{"formula": "SrHOBr", "sg": "P63mc", "xc": "r2SCAN+D3(BJ)", "average electron effective mass [m_e]": 0.36}
{"formula": "niobium subcarbide", "sg": "#164", "case": "Si-on-C substitution (SiC), sublattice concentration 1/9", "xc": "BEEF-vdW", "electronic DOS in a window of about ±0.4 eV centered on the Fermi energy [states/eV per atom]": 0.549}
{"formula": "D022 vanadium trialuminide", "case": "Hg-on-Al substitution (Hg_Al) (site 2 of 2), sublattice concentration 1/27", "xc": "r2SCAN", "unit-cell edge length a [angstrom]": 3.752, "c [angstrom]": 8.299, "average bond length at the dopant site (12 nearest neighbors) [angstrom]": 2.786, "change in average atomic volume [%]": 1.128}
{"formula": "BaVNiP2(100)", "sg": "#119", "case": "5.8 Å thin film", "xc": "PBEsol+DMFT", "largest local d moment surviving at long times in the paramagnet [Bohr magnetons]": 2.028, "highest instantaneous on-site magnetic moment of the d electrons [Bohr magnetons]": 2.583}
{"formula": "WPt5Zn4", "sg": "#123", "xc": "PBEsol", "calculated band-gap energy [eV]": 0.0}
{"formula": "Cd2SPo", "sg": "#122", "xc": "HSE06", "V/N [Å³ per atom]": 31}
{"formula": "B2 VRu", "sg": "#221", "case": "Ge-on-vanadium substitution (Ge_V), with 25% germanium", "xc": "r2SCAN+rVV10", "remark": "doubtful: the cells may be in different spin or electronic states, so their differences needn't come from the stated change", "electronic DOS in a window of about ±0.4 eV centered on the Fermi energy [states/eV per atom]": 0.872}
{"formula": "MnAu12Cu3", "sg": "#123", "case": "neutral antisite Cu on the Au sublattice (CuAu) (site 1 of 5), supercell size: 32 atoms", "xc": "r2SCAN", "spin polarization near the Fermi level [%]": -6.00, "net μ_spin per cell [Bohr magnetons]": 9.246, "maximum site-projected spin moment [Bohr magnetons]": 4.430}
{"formula": "copper germanium sulphide", "sg": "#44", "case": "N-on-S substitution (NS) (next to 3 Cu and 1 Ge), sublattice concentration 1/15", "xc": "HSE06", "electronic DOS in a window of about ±0.4 eV centered on the Fermi energy [states/eV per atom]": 0.101}
{"formula": "ordered PtGe0.5Sn0.5(100)", "sg": "#59", "case": "11.9 Å thin film", "xc": "r2SCAN+rVV10", "workfunction [eV]": 4.8}
{"formula": "Ag6Al", "sg": "#139", "xc": "EAM (force field)", "V/N [Å³ per atom]": 17}
{"formula": "Zr6FeSb2", "sg": "#157", "xc": "MS-PBEl", "electronic DOS in a window of about ±0.4 eV centered on the Fermi energy [states/eV per atom]": 0.958}
{"formula": "Zr6TiC7", "sg": "#12", "xc": "HSE06", "electronic DOS in a window of about ±0.4 eV centered on the Fermi energy [states/eV per atom]": 0.112}
{"formula": "ditin trisulfide", "sg": "#11", "case": "nanosheet, 1 ML", "xc": "rVV10", "ionization potential [eV]": 5.8, "observed": "Sn2S3 (Pnma): ionisation energy = 4.66 eV (single crystal, 300 K, XPS)"}
{"formula": "wolframite-type scandium orthoniobate", "case": "vanadium-on-Nb substitution, with 25% vanadium", "xc": "DD-PBE0", "calculated largest spacing between adjacent energy levels near the Fermi level [eV]": 4.396, "calculated electronic gap between occupied and empty levels [eV]": 4.396, "observed": "undoped ScNbO4 (monoclinic wolframite-type, P2/c): band gap = 4.8 eV (powder, UV-vis diffuse reflectance)"}
{"formula": "A15 V3Pd", "xc": "PBEsol", "mass per unit volume [g/cc]": 8.033, "average nearest-neighbor distance [angstrom]": 2.445, "unit-cell edge length a [angstrom]": 4.750, "average distance from V to its 14 nearest neighbors [angstrom]": 2.760, "observed": "a = 4.816 Å (Cr3Si type)"}
{"formula": "Hf2TaSSe5", "sg": "#156", "case": "neutral antisite S on the Se sublattice (SSe) (site 5 of 5), supercell size: 36 atoms", "xc": "r2SCAN+D3(BJ)", "mean outward relaxation of the nearest neighbours around the defect [angstrom]": -0.025, "max. displacement of host atoms [angstrom]": 0.026}
{"formula": "Mn2Pd3Au6", "sg": "#12", "xc": "PBEsol+SOC", "magnetic moment [μB per atom]": 0.8}
{"formula": "Y2NiGe3", "sg": "#191", "case": "Fe-on-Ni substitution (FeNi), sublattice concentration 1/4", "xc": "SCAN+rVV10", "remark": "doubtful: it includes the strain energy of another functional's geometry", "energy of substitution [eV]": 1.3}
{"formula": "Mg3Sc2Au2Zn", "sg": "#115", "case": "Ga-on-Zn substitution (GaZn), sublattice concentration 1/4", "xc": "r2SCAN", "unit-cell edge length a [angstrom]": 4.701, "c [angstrom]": 6.733, "average bond length at the dopant site (8 nearest neighbors) [angstrom]": 2.853, "change in average atomic volume [%]": 0.182}
{"formula": "ordered Zr0.6Ti0.4N", "sg": "#139", "case": "neutral Zr vacancy (VZr) (site 1 of 2), supercell size: 50 atoms", "xc": "r2SCAN", "electronic DOS in a window of about ±0.4 eV centered on the Fermi energy [states/eV per atom]": 0.347}
{"formula": "2H-tantalum(IV) sulfide", "case": "P-on-S substitution (PS), sublattice concentration 1/16", "xc": "r2SCAN+D3(BJ)", "remark": "doubtful: the cells may differ in a second way, such as a distortion that only some of them made, so their differences needn't come from the stated change", "energy of substitution [eV]": 2.1}
{"formula": "IrIn2O6(001)", "sg": "#136", "case": "4.9 Å thin film", "xc": "LDA", "magnetic moment [μB per atom]": 0.0}
{"formula": "Ge5Si3", "sg": "Pm", "case": "Mn substituting for Si (site 2 of 3), 1 in 24", "xc": "LDA", "remark": "doubtful: the moment doesn't fit the electron count, so bands are partly filled on this k-mesh", "calculated electronic gap between occupied and empty levels [eV]": 0.000}
{"formula": "TaNb4Se4", "sg": "#87", "xc": "SCAN+rVV10", "remark": "doubtful: it includes the strain energy of another functional's geometry", "E_form [eV/atom]": -0.7}
{"formula": "Y3Ge2", "sg": "P4/mbm", "xc": "r2SCAN+SOC", "calculated band-gap energy [eV]": 0.0}
{"formula": "AlB2-type scandium diboride", "case": "Cl-on-B substitution (ClB), sublattice concentration 1/16", "xc": "r2SCAN", "electronic DOS in a window of about ±0.4 eV centered on the Fermi energy [states/eV per atom]": 0.237}
{"formula": "rhombohedral Ni3Se2", "sg": "R32", "case": "(10-10) surface, 8.6 Å film", "xc": "PBEsol", "electronic DOS in a window of about ±0.2 eV centered on the Fermi energy [states/eV per atom]": 0.629}
{"formula": "ThAu2Si2(100)", "sg": "#139", "case": "8.6 Å thin film", "xc": "r2SCAN", "average nearest-neighbor distance [angstrom]": 2.609, "film thickness (nucleus to nucleus) [angstrom]": 6.715, "minimum nearest-neighbour distance [angstrom]": 2.338}
{"formula": "L12 AuCu3", "case": "Pt-on-Cu substitution (PtCu), sublattice concentration 1/24", "xc": "r2SCAN+SOC", "remark": "doubtful: it includes the strain energy of another functional's geometry", "energy of substitution [eV]": -0.2}
{"formula": "WPd3", "case": "thin (100)-oriented layer, thickness ≈ 9 Å, indexed as {0001} in the underlying hexagonal cell, Au substituted for the outermost Pd", "xc": "vdW-DF3-opt2", "workfunction [eV]": 5.4}
{"formula": "MnPdO4", "sg": "C2/m", "case": "sheet, 2 layers", "xc": "r2SCAN+rVV10", "remark": "not the ground state", "maximum site-projected spin moment [Bohr magnetons]": 2.709}